DFT results

WNbTaP3 (P3m1), substitutional vanadium on the Ta site, 1 out of 4; SevenNet-0 (machine-learned potential); substitution energy: 0.30 eV
Al6P5As (Pm), neutral Al vacancy (site 2 of 6), 24-atom cell; RPBE (remark: doubtful: the moment doesn't fit the electron count, so bands are partly filled on this k-mesh); calculated widest gap near the Fermi level: 1.117 eV; calculated gap between filled and empty levels: 0.000 eV
wurtzite AlAs (P63mc), (10-10) surface, 3.5 Å film; rSCAN; ionization energy: 5.95 eV; vs lab value: AlAs (F-43m): ionisation energy 6 eV
lead(II) bromide (PbBr2) (Cmce), free-standing 2D crystal, 4-layer; LDA; electron affinity: 4.43 eV
boron nitride (BN) (P-6m2), free-standing 2D crystal, 3-layer; r2SCAN+rVV10; electron affinity: 1.02 eV; vs lab value: BN (cubic, F-43m): electron affinity -0.3 eV
GeSi2N4 (P2_1/m); HSE06@PBE; calculated band gap: 4.86 eV
Al4Sr (I4/mmm); PBE; lattice constant a: 4.450 Å; lattice constant c: 11.25 Å; vs lab value: a = 4.45, c = 11.187 Å (single crystal, single-crystal X-ray diffraction)
Nb2P2SeS (Imm2); PBE; density of states within about 0.4 eV of the Fermi level: 0.497 states/eV per atom
Ag4EuSb2 (R-3m), substitutional Au on the Ag site (Au_Ag) (6-fold site), doped with 25% gold; PBE; net spin moment of the cell: 6.939 μB; largest spin moment on one atom: 6.573 μB
alpha-tin monoselenide (Pnma), free-standing 2D crystal, 1-layer-thick film; rev-vdW-DF2; mean distance to the nearest neighbour: 2.726 Å; height between the outermost atoms: 2.813 Å; lattice constant a: 4.264 Å; lattice constant b: 4.367 Å
PtCo2Fe (Pmmm), neutral Co monovacancy (V_Co), 32 atoms/cell; PBEsol; mean outward shift of the defect site's first shell of neighbours: -0.021 Å; largest shift of a host atom: 0.101 Å
ordered Sr0.5Ca0.5O (R-3m), substitutional As on the O site (As_O), 1 out of 14; LDA; calculated widest gap near the Fermi level: 1.594 eV; calculated gap between filled and empty levels: 0.000 eV